DFT results

| Crystal | Symmetry | Case | Method | Remark | Work function [eV] | lab value |
|---|---|---|---|---|---|---|
| Mg3Sn | - | (0001) film, about 10 Å thick, with Cd for the outermost Mg | r2SCAN meta-GGA | - | 3.94 | - |
| MoP2 | Cmc21, no. 36 | (010) slab, 11.1 Å film | DFT (PBE) | - | 4.92 | - |
| ordered Pb2Si0.5Ge0.5 | P4/mmm, no. 123 | (101) slab, 16.6 Å film | PW91 | - | 3.73 | - |
| MnFe6 | C2/m, no. 12 | (001) slab, 14.4 Å film | DFT (PBEsol) | doubtful | 4.57 | - |
| NbWMo | Fmm2, no. 42 | (010) slab, 9.0 Å film | DFT (PBE) | - | 4.72 | - |
| B3N2P | Cm, no. 8 | (010) slab, 8.0 Å film | DFT (PBE) | - | 5.70 | - |
| TaW3Si8 | Cmmm, no. 65 | (010) slab, 3.9 Å film | DFT (PBEsol) | - | 4.48 | - |
| CoNiCu | - | (100) film, about 12 Å thick ({0001} on the underlying hexagonal axes), with Ir for the outermost Co | r2SCAN meta-GGA | - | 5.67 | - |
| WMoGe2Si2 | C2/m | (100) surface, 4.0 Å film | WC | - | 4.53 | - |
| fluorite-type CoSi2 | - | (111) slab, 18.6 Å film | DFT (PBE) | - | 5.10 | CoSi2 (Fm-3m): work function = 4.55 eV (polycrystal) |
| Ni2PI | Pmn21, no. 31 | (100) slab, 3.5 Å film | DFT (PBE) | - | 4.98 | - |
| NiAs-type CrTe | P63/mmc, no. 194 | (11-20) slab, 8.1 Å film | DFT (PBE) | - | 4.23 | - |
| 1T-Nb2CS2 | - | sheet, 3 layers | DFT-LDA | - | 5.79 | - |
| Td-WTe2 | - | sheet, 1 layer | DFT-LDA | - | 4.64 | WTe2 (Pmn21): work function = 4.9 eV ((001) face, laser ARPES) |
| ZrSe2 | - | Bi on the Zr site in a sheet, 1 in 12 | PBE+rVV10L | - | 6.15 | - |
| TiTaGe2Si2 | C2, no. 5 | (100) slab, 4.2 Å film | DFT (PBE) | - | 4.45 | - |
| AgCu2Sn | Pmn21 | (100) surface, 4.4 Å film | DFT (PBE) | - | 4.60 | - |
| NbMo2 | P-3m1 | (10-10) surface, 7.9 Å film | AM05 | doubtful: the cells may differ in a second way, such as a distortion that only some of them made, so their differences needn't come from the stated change | 3.72 | - |
| TaNb2WO8 | Cmm2 | (010) surface, 7.0 Å film | DFT (PBEsol) | - | 4.93 | - |
| MoReS4 | - | sheet | DFT-LDA | - | 4.72 | - |
| NbTiO4 | Cmmm, no. 65 | (100) slab, 13.4 Å film | DFT (PBE) | - | 4.73 | - |
| B2 NiAl | Pm-3m, no. 221 | (110) slab, 12.1 Å film | DFT (PBE) | - | 4.76 | work function = 4.81 eV (CsCl structure (B2), (110) face, photoemission low-energy cutoff) |
| alpha-Sr2VO4 | - | (001) slab, 6.3 Å film | AM05 | - | 1.13 | - |
| Ti2Mo2CN | I-4m2, no. 119 | (100) slab, 6.3 Å film | DFT (PBEsol) | - | 4.06 | - |
| PtNiSi2 | P4mm, no. 99 | (110) slab, 9.2 Å film | vdW-DF2 | - | 4.81 | - |
| C16 Zr2Ni | - | (101) slab, 8.2 Å film | DFT (PBE) | - | 3.51 | - |
| ordered CoGe0.5Si0.5 | P21, no. 4 | (001) slab, 4.6 Å film | DFT (PBEsol) | - | 4.67 | - |
| ordered SnS0.5Se0.5 | R-3m, no. 166 | (11-20) slab, 6.2 Å film | MS2 | - | 4.12 | - |
| NbCoPb | F-43m | (110) surface, 10.6 Å film | DFT (PBEsol) | - | 4.35 | - |
| Y2BiO2 | I4/mmm, no. 139 | (100) slab, 9.7 Å film | DFT-LDA | - | 3.21 | - |
| MoFe2B4 | Immm, no. 71 | (001) slab, 6.2 Å film | r2SCAN meta-GGA | doubtful | 4.30 | - |
| GeIn2Te4 | R3m, no. 160 | sheet, 2 layers | r2SCAN+rVV10 | doubtful | 5.27 | - |